DFT results

PbHgF6 in R-3
functional: r2SCAN, of the electrons alone, at long wavelengths
refractive index: 1.693
Δn: 0.068

PoTe in Fm-3m
functional: r2SCAN meta-GGA
average volume per atom: 34.8 Å^3/atom

Ba2AcN2I in Pc, treated as non-magnetic
functional: r2SCAN+rVV10
calculated E_gap: 1.02 eV

gallium antimonate (GaSbO4) in P2_1/c
functional: r2SCAN+rVV10
calculated Kane energy EP of the lowest direct interband transition: 0.00 eV

francium lanthanum oxide (FrLaO2) in P6_3/mmc
functional: HSE06 hybrid DFT
E_f: -2.54 eV atom⁻¹

BaSbO3 in R-3
functional: r2SCAN+rVV10
remark: without LO-TO splitting
highest-frequency Γ mode without LO–TO splitting: 613 cm-1
lab value: BaSbO3 (breathing-distorted cubic perovskite, Fm-3m): highest zone-centre phonon 672 cm⁻¹ (powder, Raman scattering)

CsZnNbTe4 in I-4
functional: r2SCAN meta-GGA
ε_inf: 6.25
wavenumber of the softest optical phonon: 29 cm-1
highest Γ-point phonon frequency including LO–TO splitting: 275 cm-1
cesium vibration frequency with the remaining atoms frozen: 39 cm-1

lanthanum lutetium oxide (LaLuO3) in Pnma
functional: r2SCAN meta-GGA
theoretical density: 8.21 g/cm^3
energy relative to competing phases: -12 meV/atom
cohesive energy per atom: 7.14 eV atom⁻¹

CsNi2Te2 in I4/mmm
functional: r2SCAN+rVV10
remark: the magnetic order is undecided
maximum atomic magnetic moment μ_max: 0.69 μ_B
magnetization: 0.14 T
absolute spin polarisation at the Fermi level: 17 %
energy by which FM order is favored over the best competing order: 0.0 meV per magnetic atom

Zr2SnSb3 in P-4m2
functional: PBEsol, at 300 K with vibrations
vibrationally corrected PBEsol equilibrium volume at room temperature: 23.69 Å^3/atom

Th2HgTe in Fm-3m
functional: r2SCAN+rVV10
E_f: -0.61 eV atom⁻¹

Te2SO7 in Pmn2_1
functional: r2SCAN+D4
net magnetic moment μ: 0.00 μB/atom